Simulation summary

According to HSE06, Al2CoGa (Cmcm) (ε_biax = -1% in the (010) plane) has a volume of 13.7 Å³ per atom.
At the HSE06 level, Fe7Pt (Pmmm) shows a volume of 12.9 Å³ per atom.
At the PET-OMAD-S (machine-learned potential) level, Sn8Ge3Pb5 (Pm) shows a volume of 34.3 Å³ per atom.
According to r2SCAN, OPbTeZn (P63mc) has a volume of 23.3 Å³ per atom.
At the r2SCAN level, Mn2P2Ti (I4/mmm) shows a volume of 12.4 Å³ per atom.
At the PBEsol level, L10 RhV (uniaxial strain ∥ [100]: +2%) shows a volume of 13.3 Å³ per atom. In experiments on unstrained RhV (P4/mmm), the volume is 13.58 Å³/atom (diffraction).
At the r²SCAN+rVV10 level, Ag2Ca2F2STe (P4mm) shows a volume of 18.7 Å³ per atom.
At the r²SCAN+rVV10 level, MoSe6V2 (P-6m2) shows a volume of 21.3 Å³ per atom.
At the PBEsol+U level, Au2F6Ti (P-31m) shows a volume of 13.7 Å³ per atom.
According to PBEsol, Al3Hf2Ru (P63/mmc) (uniaxial strain ∥ [11-20]: +3.6%) has a volume of 16.8 Å³ per atom.
According to r2SCAN, CaFeNiSi2 (F222) has a volume of 15.0 Å³ per atom.
At the PET-MAD-S 1.6 (machine-learned potential) level, Ba3ZnAs2O (P4/mmm) (at 0.5 GPa) shows a volume of 32.6 Å³ per atom.
At the SevenNet-l3i5 (machine-learned potential) level, BaPbScTiO6 (F-43m) shows a volume of 13.6 Å³ per atom.
According to TM, O5SW2 (P4mm) (remark: doubtful: it relaxed to a cell whose proportions differ from the given one's by over 8%) has a volume of 17.6 Å³ per atom.
At the PET-OMat-S (machine-learned potential) level, Cs2F6Si (Fm-3m) (ε_biax = -2% in the (111) plane) shows a volume of 20.2 Å³ per atom. Measurements on unstrained Cs2F6Si (Fm-3m) find a volume of 19.52 Å³/atom (diffraction).
According to PET-OMat-S (machine-learned potential), Sn2Pb9Si5 (R3m) has a volume of 29.4 Å³ per atom.